Simulation summary

| Compound | Space group | System | Theory | Remark | Result | observed |
|---|---|---|---|---|---|---|
| Sr2BaIn | P4mm | on the lattice of Sr2BaAl | SevenNet-0 (machine-learned potential) | - | lowest Γ-point phonon frequency excluding acoustic modes (imaginary reported as negative) 32.94 cm-1 | - |
| orthorhombic La₂Ir | No. 58 | - | BEEF-vdW | - | mean atomic volume 34.0 A^3/atom | - |
| tetragonal BaNi₂Si₂N | No. 139 | - | WC | - | mean atomic volume 15.4 A^3/atom | - |
| monoclinic Cu₂ZnSiSSe₃ | No. 8 | - | DFT-LDA | - | hole eff. mass (directional harmonic avg.) 0.258 m₀ | - |
| triclinic Bi₄O₇ | No. 2 | +1.5% (100) biaxial strain | DD-r²SCANH | - | calculated energy band gap 2.61 eV | unstrained Bi4O7 (P-1): band gap = 1.82 eV (powder, UV-vis diffuse reflectance) |
| tetragonal SrHg₂Ga₂ | No. 139 | - | GGA-PBEsol | without LO-TO splitting | maximum zone-center phonon frequency (no LO-TO splitting) 144 cm-1 | - |
| tetragonal SrTiNiAs₂ | No. 119 | - | PET-OMat-S (machine-learned potential) | without LO-TO splitting | maximum zone-center phonon frequency (no LO-TO splitting) 303 cm-1 | - |
| Ag2HgGeSe2Te2 | Fmm2 | - | r2SCAN meta-GGA | - | formation enthalpy -0.18 eV/atom | - |
| Hf2TiVN2 | Pm | - | GGA-PBEsol | - | N(E) within ~0.2 eV of EF 0.465 states/eV per atom; G_VRH 116.6 GPa; polycrystalline Young's modulus (Hill) 295.4 GPa; unscreened plasma energy averaged over polarisation directions 2.876 eV; direction-averaged ρλ 19.13 10⁻¹⁶ Ω m²; Voigt-Reuss-Hill Poisson ratio ν_VRH 0.266 | - |
| cubic MgY₃N | No. 221 | -1.5% (001) biaxial strain | SCAN | - | E_strained − E_unstrained 5.096 meV/atom; half-trace of the in-plane stress tensor (compression negative) -2.390 GPa | - |
| trigonal RuCoNiAl₃ | No. 156 | - | DFT-LDA | - | calculated energy band gap 0.00 eV | - |
| tetragonal Hg₄SSeTe₂ | No. 121 | uniaxial strain ε = +2.4% along [110] | PET-OMat-S+D3(BJ) (machine-learned potential) | - | E_strained − E_unstrained 1.919 meV/atom; σ (uniaxial, tension positive) 0.810 GPa | - |
| monoclinic Cu₂Ga₂Se₂TeS | No. 5 | - | HSE06 hybrid DFT | - | D_calc 5.372 g cm⁻³; mean distance to the closest neighbouring atom 2.377 angstrom; cell length a 12.45 angstrom; lattice constant b 5.681 angstrom; lattice parameter c 5.690 angstrom; cell angle beta (conventional cell) 116.2 degrees | - |
| trigonal MgZn₅S₃Se₃ | No. 156 | +2.4% (0001) biaxial strain | DD-RSH-CAM | - | calculated Eg (direct) 3.362 eV | - |
| Ta2RuAl3 | P63/mmc | - | MS1 | - | calculated energy band gap 0.00 eV | - |
| trigonal MgZn₂S₃ | No. 156 | +1% (0001) biaxial strain | optPBE-vdW | - | E_strained − E_unstrained 1.593 meV/atom; half-trace of the in-plane stress tensor (compression negative) 1.243 GPa | - |